Calculated properties

GGA-PBEsol run on InGaS3 (space group #161) finished: incompressibility = 87 GPa
MACE-MPA-0 (machine-learned potential) run on Ta2Mo3 (space group #69) finished: incompressibility = 281 GPa
r2SCAN+D3(BJ)+SOC run on Nb5W3Se8S8 (space group #1) finished: mean atomic volume = 20.3 Å³/atom
GGA-PBE run on TaNbO5 (space group #8), (010) facet, 3.9 Å thick film finished: valence band maximum below the vacuum level = 6.74 eV
DFT-LDA run on L12 VPt3, (111) facet, 6.8 Å thick film finished: E_vac − EF = 5.60 eV
HSE run on BiSbSeTe2 (space group P2/m) finished: calculated energy gap = 0.55 eV
GGA-PBEsol run on BaSrNiWO6 (space group F-43m) finished: mean atomic volume = 12.5 Å³/atom
GGA-PBEsol run on zinc thiogallate (space group #121), (101) facet, 14.0 Å thick film finished: specific surface energy = 0.64 J/m^2
LAK run on ordered MoS1.5Se0.5 (space group #11), two-dimensional structure, 1 ML (remark: doubtful) finished: valence band maximum below the vacuum level = 5.72 eV
MACE-MPA-0 (machine-learned potential) run on ordered Ge0.2Si0.8 (space group #12), neutral Ge-on-Si antisite (GeSi) (site 1 of 4), silicon-rich, 30 atoms/cell finished: formation energy = 0.03 eV
HSE run on titanium dioxide (anatase), (100) facet, 3.8 Å thick film finished: calculated smallest valence-to-conduction band gap at the same k-point = 4.698 eV [lab value: bulk TiO2 (anatase, I41/amd): smallest direct gap 3.98 eV (experiment quoted from earlier work)]
r²SCAN run on CdHg4Te5 (space group F222), Bi substituting for Hg (site 1 of 2), 1 in 12 finished: ΔE_sub = 1.22 eV
GGA-PBEsol run on ordered Hf0.25Zr0.25Ti0.5Si2 (space group #8) finished: ΔHf = -0.68 eV atom⁻¹
SCAN run on α-magnesium bismuthide (space group #164), (11-20) facet, 4.7 Å thick film (remark: doubtful: it includes the strain energy of another functional's geometry) finished: specific surface energy = 0.45 J/m^2
LAK run on rock-salt tantalum carbide (space group #225), neutral H interstitial defect (H(i)), carbon-rich, 32 atoms/cell (remark: doubtful: it includes the strain energy of another functional's geometry) finished: formation energy = 2.47 eV
HSE run on ordered Al0.75Ga0.25As (space group #215) finished: calculated energy gap = 1.80 eV [lab value: Al0.75Ga0.25As (alloy, F-43m): band gap 2.0 eV (300 K, indirect, Schottky barrier photoresponse)]